Calculated properties

GGA-PBEsol run on TiHf₇C₈ (#123), neutral C vacancy defect (Vac_C) (site 2 of 4), simulation box of 32 atoms finished: density of states within about 0.4 eV of the Fermi level = 0.187 states/eV per atom
GGA-PBEsol run on In5Al2P4Sb3 (Cm), neutral Al interstitial, 42-atom cell, from the pure elements finished: defect formation energy = 1.93 eV
r²SCAN run on Fe₆ScGe₆ (#191) (remark: not the ground state) finished: net moment = 1.02 μB/atom
GGA-PBEsol run on Ni₃PdPtFe₅ (#99), (110) surface, d_slab = 5.5 Å finished: work function = 4.85 eV
r²SCAN run on La₆GeAs₃S₂ (#2), As-site Si (Si_As) (site 2 of 2), 1 of 9 replaced finished: density of states within about 0.4 eV of the Fermi level = 0.245 states/eV per atom
r²SCAN run on In₂Cu₂PdPtZr₂ (#115) finished: density of states within about 0.4 eV of the Fermi level = 0.391 states/eV per atom
LDA run on ZnCd₄S₅ (#160) finished: hole mass (harmonic mean over directions) = 0.297 m_e
GGA-PBEsol run on Sn₆Co₄VMn (#71) finished: net moment = 0.45 μB/atom
HSE12 run on Si₄C₃Ge (#26), (110) surface, d_slab = 8.6 Å finished: calculated smallest direct gap = 2.025 eV
r²SCAN run on GdCd3 (P63/mmc), (0001) surface, 7.4 Å film finished: spin polarisation near the Fermi level = -25.55 %, largest spin moment on one atom = 6.943 μB
WC run on SnSi11 (Pm), neutral Si vacancy (site 8 of 11), 24-atom cell finished: calculated gap between filled and empty levels = 0.000 eV
PET-OMat-S (machine-learned potential) run on Be3N2 (P63/mmc) finished: volume = 6.9 Å³/atom; vs lab value: Be3N2 (Ia-3): volume = 6.75 Å³/atom (diffraction)